Calculated properties

crystal  space group  system  functional  remark  result  expt.
In3Ga3AlP7  R3m  -  PET-MAD-S 1.6 (machine-learned potential)  -  cell volume per atom 23 Å3/atom  -
MgSc2HfO6  R-3  -  DFT-PBEsol  -  low-frequency dielectric constant 16  -
MoC  P21/m  -  DFT (r2SCAN)  -  density of states within about 0.4 eV of the Fermi energy 0.476 states/eV per atom; Γ-point frequency of the computational cell's topmost phonon branch 626.4 cm-1  -
anatase TiO2  -  -  hybrid DFT (HSE06)  -  cell volume per atom 11 Å3/atom  volume 12.01 Å³/atom (diffraction)
MoPt3Zn2  P4/mmm  -  hybrid DFT (HSE06)  -  computed band gap 0.0 eV  -
K3RbGe2As4  Cm  -1% uniaxial strain along [100]  DFT-PBEsol  doubtful  low-frequency dielectric constant 12  -
HfTiZnGa  I-4m2  -  r2SCAN+SOC  -  density of states within about 0.2 eV of the Fermi energy 0.732 states/eV per atom; average Fermi velocity 3.435 10⁵ m/s  -
Pd3CuAg2  P-3m1  -  DFT-PBEsol  -  bulk modulus B 162 GPa  -
RuSeF  P3m1  on the lattice of RuSF  rVV10  -  net spin moment 0.3 Bohr magnetons per atom  -
WC-type HfS  -  -  DFT (r2SCAN)  -  crystal density 10.21 g cm⁻³; avg. NN distance r_NN 2.605 Å; a 3.393 Å; c 3.435 Å; average distance from the Hf site to its 6 nearest neighbors 2.605 Å  a = 3.375, c = 3.435 Å (hexagonal)
HfSn4Se10  P-3m1  -  hybrid DFT (HSE06)  -  computed band gap 1.2 eV  -
Mg2Ta2Ti  I4/mmm  -  hybrid DFT (HSE06)  -  formation energy from the elements 0.2 eV/atom  -
InGaSSe2  Cc  -  DFT (r2SCAN)  -  cell volume per atom 27 Å3/atom  -
RbPdO6Br  P312  -  DFT-PBEsol  -  frequency of the lowest Γ-point optical mode (negative values denote imaginary frequencies) 68.70 cm-1; orientationally averaged electronic relative permittivity ε_r,∞ 5.060; mean long-wavelength refractive index 2.249  -
BaSr3Bi2In2S10  Cm  -  DFT-PBEsol  -  electron effective mass 0.27 m_e  -
AlInGaBSb3As  Pm  -  DFT (r2SCAN)  -  crystal density 5.290 g cm⁻³; avg. NN distance r_NN 2.445 Å; a 5.969 Å; b-axis lattice constant 4.153 Å; c 8.391 Å; cell angle beta (conventional cell) 90.25 degrees  -
rock-salt NaBr  Fm-3m  -  DFT-PBEsol  -  Voigt–Reuss–Hill shear modulus 12.18 GPa; E_VRH 30.76 GPa; c11 45.94 GPa; c12 9.51 GPa; c44 9.25 GPa; Poisson's ratio (Voigt–Reuss–Hill average) 0.263  shear modulus 11.6 GPa, Young's modulus 29 GPa, C11 39.7 GPa (300 K), C12 10.13 GPa (single crystal, 298 K), C44 9.98 GPa (cubic, single crystal, 300 K), Poisson's ratio 0.26 (cubic, polycrystal, 293 K)
CaIr2C2  Fddd  -  MACE-MPA-0 (machine-learned potential)  -  Voigt–Reuss–Hill shear modulus 38.63 GPa; E_VRH 107.2 GPa; Poisson's ratio (Voigt–Reuss–Hill average) 0.388; longitudinal wave speed c_L in a polycrystal 4.464 km/s; aggregate shear-wave velocity V_S 1.910 km/s; Θ_D (elastic) 266.2 K  -
ordered Na0.25Li0.75Cl  Imm2  -  hybrid DFT (HSE06)  doubtful: the cell and its end members may not have kept one structure  ΔH_mix relative to LiCl (P63/mmc) and NaCl (P63/mmc) 21.55 meV per atom  -
eta-Ti3N2  -  at 15 GPa  DFT-PBEsol  -  cell volume per atom 10 Å3/atom  -
MgAuGa  F-43m  -  RPA@r2SCAN  -  formation energy from the elements -0.4 eV/atom  -
Ta2O5  Pmmn  -2% biaxial strain in the (001) plane  r2SCAN+SOC  -  elastic strain energy 17.39 meV per atom; avg. in-plane stress (+ = tension) -9.972 GPa  -
MnAlF5  Immm  +1.6% biaxial strain in the (100) plane  HSE06+BSE  -  E_b^exc of the direct-exciton ground state 2.377 eV; index of refraction n at a wavelength of 589 nm accounting for electron-hole attraction 1.402  -
Mo2AuC  P63/mmc  on the lattice of Nb2AuC  HISS  -  computed band gap 0.0 eV  -